{"formula": "Cu₄Co₄TaTi₃", "sg": "Pmm2, No. 25", "xc": "EAM (force field)", "volume [Å³/atom]": 13}
{"formula": "InBi₃S₆", "sg": "R3m, No. 160", "case": "at 1.5 GPa", "xc": "LDA", "volume [Å³/atom]": 23}
{"formula": "GeSi₇", "sg": "Cm, No. 8", "case": "ε_biax = -0.8% in the (010) plane", "xc": "r2SCAN", "volume [Å³/atom]": 20}
{"formula": "Sr2CuZn2Sb3", "sg": "P63/mmc", "xc": "MACE-MPA-0+D3(BJ) (machine-learned potential)", "volume [Å³/atom]": 26}
{"formula": "CsMnFeO6", "sg": "P-31m", "xc": "PET-OMat-S (machine-learned potential)", "remark": "not the ground state", "volume [Å³/atom]": 16}
{"formula": "WRuO₅", "sg": "Amm2, No. 38", "case": "ε_biax = +0.75% in the (100) plane", "xc": "r2SCAN", "volume [Å³/atom]": 13}
{"formula": "CdZnSr₄Si₄O₂S₁₂", "sg": "P-4, No. 81", "case": "+2% strain applied along the [100] axis", "xc": "HSE06", "volume [Å³/atom]": 23}
{"formula": "InPd₆Gd₂", "sg": "P-3m1, No. 164", "xc": "PBEsol", "volume [Å³/atom]": 19}
{"formula": "RhK₂CsO₂", "sg": "I4/mmm, No. 139", "case": "ε_biax = +1% in the (001) plane", "xc": "HSE06", "volume [Å³/atom]": 24}
{"formula": "CoIrSr₂Si₂", "sg": "P-4m2, No. 115", "xc": "PBEsol", "volume [Å³/atom]": 23}
{"formula": "ZnCd₅S₃Se₃", "sg": "P3m1, No. 156", "case": "ε_biax = -1.5% in the (10-10) plane", "xc": "PBEsol", "volume [Å³/atom]": 25}
{"formula": "dimorphite (As₄S₃)", "case": "ε_biax = +1% in the (001) plane", "experiment": "unstrained As4S3 (Pnma): volume 26.28 Å³/atom (diffraction)", "xc": "HSE06+D3", "volume [Å³/atom]": 29}
{"formula": "Pd₂Mo", "sg": "I4/mmm, No. 139", "xc": "SevenNet-0 (machine-learned potential)", "volume [Å³/atom]": 15}
{"formula": "AuHf₄GeC₂", "sg": "P-6m2, No. 187", "case": "ε_biax = -3% in the (0001) plane", "xc": "PET-OMat-S (machine-learned potential)", "volume [Å³/atom]": 16}
{"formula": "Al₂B₆N₅P₃", "sg": "P3m1, No. 156", "case": "+1% strain applied along the [1-100] axis", "xc": "r2SCAN", "volume [Å³/atom]": 9}
{"formula": "A15 IrV₃", "experiment": "volume 13.70 Å³/atom (diffraction)", "xc": "r2SCAN", "volume [Å³/atom]": 13}
{"formula": "NiBaF₆", "sg": "R-3m, No. 166", "xc": "HSE06", "volume [Å³/atom]": 14}
{"formula": "Au₅Ag₅Pt₂", "sg": "Pmmm, No. 47", "case": "-2% strain applied along the [010] axis", "xc": "PBEsol", "volume [Å³/atom]": 16}
{"formula": "Co8InSiAl6", "sg": "Fmmm", "case": "spins ferromagnetic", "xc": "PBEsol", "volume [Å³/atom]": 12}
{"formula": "Ge2Si", "sg": "I4/mmm", "case": "started as I4/mmm", "xc": "PBEsol", "volume [Å³/atom]": 19}
{"formula": "VTiMnTe₄", "sg": "Cm, No. 8", "xc": "PBEsol", "remark": "not the ground state", "volume [Å³/atom]": 22}
{"formula": "In₂AgAu", "sg": "P3m1, No. 156", "case": "at 1 GPa", "xc": "r2SCAN", "remark": "doubtful: the cell's symmetry or starting geometry may have kept it from a lower structure", "volume [Å³/atom]": 21}
{"formula": "Ga₂MgSe₃Te", "sg": "P1, No. 1", "case": "P1 ordering, 50% unlike pairs", "xc": "HSE06", "volume [Å³/atom]": 27}
{"formula": "Ti5Co6Ni", "sg": "Immm", "xc": "PBEsol", "volume [Å³/atom]": 12}